Computed values

C3Hf3NZr (Pmmm)
functional: MACE-MPA-0 (machine-learned potential)
bulk modulus B: 290 GPa

Ge6Hf4Pt7 (Im-3m)
functional: r2SCAN
remark: doubtful: it includes the strain energy of another functional's geometry
formation energy per atom: -0.66 eV/atom

MoTaS2Te2 (P-6m2)
functional: PBE+D3(BJ)
calculated E_gap: 0.00 eV

SeTe3VW (P3m1)
functional: rev-vdW-DF2
volume: 24.0 Å^3/atom

WMoO4 (P-6m2), +1% uniaxial strain along [1-100]
functional: PBE+D3(BJ)
lowest ω_opt(Γ) (< 0 if imaginary): 23.95 cm⁻¹

O2PbSeTi (P4/mmm), on the lattice of PbTiO2S
functional: PBE
mean nearest-neighbour distance: 2.250 Å
⟨dNN⟩ (Se site, 6-fold coordination): 2.702 Å

HfO8Zr3 (P-4m2), -0.75% biaxial strain in the (001) plane
functional: PET-OMat-S (machine-learned potential)
volume: 11.3 Å^3/atom

Al3As7Ga4 (R3m)
functional: PBE
formation energy per atom: -0.40 eV/atom

In6Sn (C2/m), -1.5% biaxial strain in the (001) plane
functional: PBEsol
a-axis length: 22.14 Å
b: 4.888 Å
lattice constant c: 3.273 Å
ρ: 7.586 g/cm^3
mean nearest-neighbour distance: 3.155 Å
shortest Sn–X distance (X in the first shell): 3.198 Å

CaHgIn10 (P6/mmm)
functional: PET-OMAD-S (machine-learned potential)
formation energy per atom: 0.02 eV/atom

Cr5Te8 (C2/m), +2% biaxial strain in the (001) plane
functional: PBEsol
total magnetic moment per atom: 0.64 μ_B/atom
experiment: unstrained CrTe1.6 (alloy, C2/m): saturation moment per atom 0.9231 μB (saturation magnetization)

GaAlN2 (P3m1), -2.4% biaxial strain in the (10-10) plane, other dimensions held
functional: GLLB-SC
calculated E_gap: 4.56 eV